Simulation summary

compound & space group & case & functional & remark & result & experimental value \\
\hline
rhombohedral GeAs$_{2}$Te$_{4}$ & R$\bar{3}$m, #166 & -0.5% (0001) biaxial strain & r2SCAN+rVV10 & - & lattice parameter a 4.069 Å; c-axis lattice parameter 40.54 Å; density 6.281 g/cm³; average nearest-neighbor distance 2.870 Å; shortest Te–neighbor distance in the first coordination shell 2.825 Å; maximum distance from Te to its first-shell neighbors 2.996 Å & unstrained GeAs2Te4 (trigonal, R-3m): a = 4.083, c = 40.38 Å, density 6.26 g/cm³ (X-ray density) \\
rhombohedral CuIn$_{2}$Bi & R3m, #160 & pressure: 3 GPa & r²SCAN & - & lattice parameter a 4.318 Å; c-axis lattice parameter 17.50 Å; density 8.854 g/cm³; average nearest-neighbor distance 2.710 Å; shortest Bi–neighbor distance in the first coordination shell 2.790 Å; maximum distance from Bi to its first-shell neighbors 3.157 Å & - \\
Ba3Sc2HfO9 & P-3m1 & - & r²SCAN & - & lattice parameter a 5.909 Å; c-axis lattice parameter 7.252 Å; density 6.242 g/cm³; average nearest-neighbor distance 2.250 Å & - \\
Pt4S3Se3Te2 & Cm & - & r2SCAN+D3(BJ) & - & lattice parameter a 21.68 Å; unit cell dimension b 3.740 Å; c-axis lattice parameter 6.466 Å; density 9.057 g/cm³; average nearest-neighbor distance 2.494 Å; interaxial angle β in the conventional cell 106.8 ° & - \\
Cu2ZnGeS3Te & No. 1 & at 4 GPa & HSE06 & - & lattice parameter a 6.616 Å; unit cell dimension b 6.662 Å; c-axis lattice parameter 7.625 Å; density 5.145 g/cm³; average nearest-neighbor distance 2.290 Å; shortest Cu–neighbor distance in the first coordination shell 2.225 Å & - \\
As4SO7 & P-1 & at 4.5 GPa & r2SCAN+D3(BJ) & - & lattice parameter a 6.395 Å; unit cell dimension b 6.995 Å; c-axis lattice parameter 7.685 Å; density 4.460 g/cm³; average nearest-neighbor distance 1.748 Å; shortest S–neighbor distance in the first coordination shell 2.019 Å & - \\
YB6 & Pm-3m & - & r²SCAN & - & lattice parameter a 4.090 Å; density 3.732 g/cm³; average nearest-neighbor distance 1.823 Å; shortest B–neighbor distance in the first coordination shell 1.626 Å; maximum distance from B to its first-shell neighbors 1.742 Å & a = 4.08 Å (CaB6 type), density 3.72 g/cm³ (cubic, theoretical density) \\
Zr4CrN5 & R-3m & - & PBEsol & - & lattice parameter a 3.183 Å; c-axis lattice parameter 37.92 Å; density 7.292 g/cm³; average nearest-neighbor distance 2.213 Å; shortest N–neighbor distance in the first coordination shell 2.113 Å; maximum distance from N to its first-shell neighbors 2.283 Å & - \\
tetragonal BaCu$_{2}$O$_{2}$ & I4$_{1}$/amd, #141 & +3% (110) biaxial strain & HSE06 & - & lattice parameter a 5.738 Å; c-axis lattice parameter 10.36 Å; density 5.782 g/cm³; average nearest-neighbor distance 2.024 Å; shortest O–neighbor distance in the first coordination shell 1.851 Å; maximum distance from O to its first-shell neighbors 1.851 Å & unstrained BaCu2O2 (I41/amd): a = 5.722, c = 10.064 Å (diffraction) \\
monoclinic CsRb$_{3}$Cu$_{2}$Sn$_{2}$ & Pm, #6 & - & PBEsol & - & lattice parameter a 6.206 Å; unit cell dimension b 6.721 Å; c-axis lattice parameter 7.969 Å; density 4.086 g/cm³; average nearest-neighbor distance 3.070 Å; interaxial angle β in the conventional cell 112.9 ° & - \\
tetragonal MgZnSiAl$_{2}$ & I4mm, #107 & +1% strain applied along the [110] axis & r²SCAN & - & lattice parameter a 4.038 Å; c-axis lattice parameter 10.81 Å; density 3.235 g/cm³; average nearest-neighbor distance 2.544 Å; shortest Mg–neighbor distance in the first coordination shell 3.007 Å; maximum distance from Mg to its first-shell neighbors 3.509 Å & - \\
tetragonal MnNi$_{2}$Pd$_{2}$Cu$_{3}$ & P4mm, #99 & - & PBEsol & - & lattice parameter a 3.768 Å; c-axis lattice parameter 6.817 Å; density 9.878 g/cm³; average nearest-neighbor distance 2.495 Å & - \\
tetragonal Na$_{2}$MnSnSe$_{4}$ & I$\bar{4}$, #82 & -2.4% strain applied along the [001] axis & PBEsol & - & lattice parameter a 6.881 Å; c-axis lattice parameter 9.412 Å; density 3.991 g/cm³; average nearest-neighbor distance 2.591 Å; shortest Se–neighbor distance in the first coordination shell 2.464 Å; maximum distance from Se to its first-shell neighbors 3.003 Å & - \\
monoclinic Au$_{8}$Ag$_{3}$ & C2/m, #12 & -3% (001) biaxial strain & r²SCAN & - & lattice parameter a 8.963 Å; unit cell dimension b 3.976 Å; c-axis lattice parameter 10.99 Å; density 16.62 g/cm³; average nearest-neighbor distance 2.841 Å; shortest Ag–neighbor distance in the first coordination shell 2.838 Å & - \\
monoclinic Ti$_{2}$CN & C2/m, #12 & +1.5% strain applied along the [100] axis & r²SCAN & - & lattice parameter a 10.20 Å; unit cell dimension b 3.020 Å; c-axis lattice parameter 5.238 Å; density 5.096 g/cm³; average nearest-neighbor distance 2.138 Å; shortest C–neighbor distance in the first coordination shell 2.134 Å & - \\
orthorhombic VFe$_{2}$Pd$_{6}$ & Fmmm, #69 & - & PBEsol & doubtful & lattice parameter a 3.834 Å; unit cell dimension b 11.21 Å; c-axis lattice parameter 11.49 Å; density 10.77 g/cm³; average nearest-neighbor distance 2.605 Å; shortest Pd–neighbor distance in the first coordination shell 2.602 Å & - \\
tetragonal Ag$_{3}$Ni$_{2}$F$_{7}$ & I4/mmm, #139 & pressure: 16 GPa & r²SCAN & - & lattice parameter a 3.781 Å; c-axis lattice parameter 19.09 Å; density 6.987 g/cm³; average nearest-neighbor distance 2.010 Å & - \\
trigonal Ta$_{2}$SnS$_{4}$Se$_{2}$ & P3m1, #156 & - & r2SCAN+D3(BJ) & - & lattice parameter a 3.443 Å; c-axis lattice parameter 19.19 Å; density 6.461 g/cm³; average nearest-neighbor distance 2.554 Å; shortest Se–neighbor distance in the first coordination shell 2.663 Å; maximum distance from Se to its first-shell neighbors 2.668 Å & - \\
rhombohedral Pd$_{2}$AuSn$_{4}$ & R$\bar{3}$m, #166 & pressure: 2.5 GPa & r²SCAN & - & lattice parameter a 4.333 Å; c-axis lattice parameter 27.72 Å; density 9.777 g/cm³; average nearest-neighbor distance 2.734 Å; mean bond length between the Pd site and its 8 nearest neighbours 2.758 Å & - \\
orthorhombic LaZn$_{2}$GaAl & Imm2, #44 & - & r²SCAN & - & lattice parameter a 4.244 Å; unit cell dimension b 4.260 Å; c-axis lattice parameter 10.85 Å; density 6.206 g/cm³; average nearest-neighbor distance 2.667 Å; shortest Ga–neighbor distance in the first coordination shell 2.493 Å & - \\
monoclinic Sc$_{4}$PAsBi$_{2}$ & P2/m, #10 & 46% unlike-species pairs, P2/m ordering & r²SCAN & - & lattice parameter a 6.898 Å; unit cell dimension b 3.985 Å; c-axis lattice parameter 7.123 Å; density 6.307 g/cm³; average nearest-neighbor distance 2.783 Å & - \\
cubic IrSn$_{2}$ & Fm$\bar{3}$m, #225 & - & r²SCAN & - & lattice parameter a 6.374 Å; density 11.02 g/cm³; average nearest-neighbor distance 2.760 Å; shortest Ir–neighbor distance in the first coordination shell 2.760 Å; maximum distance from Ir to its first-shell neighbors 2.760 Å & a = 6.338 Å (fluorite type) \\
rhombohedral BiAlO3 & R3c & +2.4% uniaxial strain along [11-20] & HSE06 & - & lattice parameter a 5.357 Å; c-axis lattice parameter 13.35 Å; density 8.389 g/cm³; average nearest-neighbor distance 1.942 Å; shortest O–neighbor distance in the first coordination shell 1.860 Å; maximum distance from O to its first-shell neighbors 2.042 Å & unstrained BiAlO3 (R3c): a = 5.375, c = 13.391 Å (powder); unstrained BiAlO3 (perovskite, R3c): density 8.201 g/cm³ (from unit-cell volume) \\
monoclinic Cu$_{2}$HgSnS$_{2}$Te$_{2}$ & C2, #5 & - & r²SCAN & - & lattice parameter a 12.99 Å; unit cell dimension b 5.907 Å; c-axis lattice parameter 5.924 Å; density 6.227 g/cm³; average nearest-neighbor distance 2.436 Å; interaxial angle β in the conventional cell 116.0 ° & - \\
tetragonal Ta$_{5}$W$_{4}$Mo & P4/mmm, #123 & +1.5% strain applied along the [110] axis & r²SCAN & - & lattice parameter a 3.235 Å; c-axis lattice parameter 16.07 Å; density 17.14 g/cm³; average nearest-neighbor distance 2.772 Å; shortest W–neighbor distance in the first coordination shell 2.773 Å; maximum distance from W to its first-shell neighbors 2.822 Å & - \\
orthorhombic TiNbCr$_{2}$N$_{4}$ & Pmm2, #25 & pressure: 4.5 GPa & r²SCAN & - & lattice parameter a 3.000 Å; unit cell dimension b 4.248 Å; c-axis lattice parameter 5.929 Å; density 6.610 g/cm³; average nearest-neighbor distance 2.077 Å; mean bond length between the Nb site and its 6 nearest neighbours 2.152 Å & - \\
rhombohedral MnPd$_{2}$Al$_{4}$ & R$\bar{3}$m, #166 & moments aligned ferromagnetically & PBEsol & - & lattice parameter a 4.202 Å; c-axis lattice parameter 20.30 Å; density 6.029 g/cm³; average nearest-neighbor distance 2.537 Å & - \\
Zr2Ta3NbN2 & P4mm & +1.6% biaxial strain in the (001) plane & r²SCAN & - & lattice parameter a 3.375 Å; c-axis lattice parameter 11.00 Å; density 11.22 g/cm³; average nearest-neighbor distance 2.295 Å; shortest Nb–neighbor distance in the first coordination shell 2.812 Å; maximum distance from Nb to its first-shell neighbors 2.898 Å & - \\
NbMoW5 & Cm & +1.5% biaxial strain in the (001) plane & r²SCAN & - & lattice parameter a 7.925 Å; unit cell dimension b 4.573 Å; c-axis lattice parameter 6.881 Å; density 15.99 g/cm³; average nearest-neighbor distance 2.701 Å; shortest Nb–neighbor distance in the first coordination shell 2.733 Å & - \\
trigonal BaAl$_{2}$Ti$_{2}$O$_{8}$ & P$\bar{3}$, #147 & - & r²SCAN & - & lattice parameter a 5.546 Å; c-axis lattice parameter 7.990 Å; density 3.238 g/cm³; average nearest-neighbor distance 1.832 Å & - \\
monoclinic MgMnMo$_{2}$O$_{8}$ & P2, #3 & +0.5% (010) biaxial strain & HSE06 & - & lattice parameter a 4.775 Å; unit cell dimension b 5.714 Å; c-axis lattice parameter 4.935 Å; density 4.922 g/cm³; average nearest-neighbor distance 1.853 Å; shortest O–neighbor distance in the first coordination shell 1.764 Å & - \\
triclinic C$_{10}$H$_{18}$Br$_{2}$N$_{4}$S$_{2}$Sn & P$\bar{1}$, #2 & pressure: 1.5 GPa & r2SCAN+D3(BJ) & - & lattice parameter a 6.676 Å; unit cell dimension b 7.051 Å; c-axis lattice parameter 8.426 Å; density 2.372 g/cm³; average nearest-neighbor distance 1.212 Å; shortest C–neighbor distance in the first coordination shell 1.072 Å & C10H18Br2N4S2Sn (P-1): a = 8.641, b = 7.236, c = 7.337 Å (293 K, X-ray diffraction, on the paper's own axes) \\